First-principles data

Crystal  Symmetry  Case  experimental value  Functional  Remark  Average volume per atom [Å³ per atom]
Cd3Zn3SeTe5  P3m1  pressure: 0.5 GPa  -  Stillinger-Weber (force field)  -  30
Mg3SSe2  Immm  pressure: 10 GPa  -  PET-MAD-S 1.6 (machine-learned potential)  -  17
ordered BaCdSi0.25Ge0.75  I4mm  -  -  GGA-PBEsol  -  28
Ga5AlP2As4  R3  -  -  SevenNet-0 (machine-learned potential)  -  23
rock-salt ZnO  Fm-3m  -  ZnO (P63mc): volume 11.90 Å³/atom (293 K, diffraction)  SCAN+rVV10  -  10
MgZn2C3N6  C2/m  -  -  PET-OMat-S (machine-learned potential)  -  11
In2GaN3  P-3m1  +0.75% [0001] uniaxial strain  -  GGA-PBEsol  -  12
Ca2NI  P63/mmc  -  -  GGA-PBEsol  -  22
KAgF6  R-3m  pressure: 6 GPa  -  GGA-PBEsol  -  13
ordered Al0.5Ga0.5Pt  I4/mmm  -  -  r2SCAN meta-GGA  -  15
PdCd  Pm-3m  -  PdCd (P4/mmm): volume 16.64 Å³/atom (diffraction)  r2SCAN meta-GGA  -  17
CdCu2SiS4  Pmn21  -  volume 19.24 Å³/atom (diffraction)  GGA-PBEsol  -  19
Sn2Pb2S2TeSe  Pm  +2.4% uniaxial strain along [100]  -  r²SCAN+rVV10  -  29
TiNb3Ru  R3m  -  -  r2SCAN meta-GGA  -  17
NaAg2BiBr6  R3  -  -  GGA-PBEsol  -  29
Mn2CoSn3  Cmmm  -  -  SevenNet-0 (machine-learned potential)  -  19
cinnabar-type cadmium telluride  -  +0.5% [1-100] uniaxial strain  unstrained CdTe (F-43m): volume 34.01 Å³/atom (diffraction)  GGA-PBEsol  -  30
Sc3Se2S  Immm  +2% uniaxial strain along [001]  -  GGA-PBEsol  -  19
ordered Pb2HgSe2.5Te0.5  P-3m1  -  -  r²SCAN+SOC  -  28
BaPt2B2C  I4/mmm  -  -  r²SCAN+rVV10  -  14
AlInSbBi  Pmm2  -  -  r2SCAN meta-GGA  -  34
RhAl  P4/mmm  -  -  MS0  -  13
CsRbAuSb  P21/m  -  -  SCAN+rVV10  -  39
BeCa2O3  Imm2  -  -  MACE-MPA-0 (machine-learned potential)  doubtful  12
V6Mo3MnCr2  Cmmm  +1.2% [010] uniaxial strain  -  r2SCAN meta-GGA  -  13
BaMg2O3  Immm  -0.8% biaxial strain in the (100) plane  -  r2SCAN meta-GGA  -  13
Zr2PdNiCu2In2  P-4m2  -  -  GGA-PBEsol  -  16
TiZr2Ru  I4/mmm  -  -  PET-MAD-S 1.6 (machine-learned potential)  -  19
BaScLiSSe2  Cmcm  -  -  PET-MAD-S 1.6 (machine-learned potential)  -  24
TaZrN2  P-62m  -  -  PET-OMAD-S (machine-learned potential)  -  11
ZrGaGe2  I4/mmm  -  -  GGA-PBEsol  -  17
HfVI6  C2/m  (0001) in-plane biaxial strain of +1.5%  -  CHGNet 0.3.0+D3(BJ) (machine-learned potential)  -  35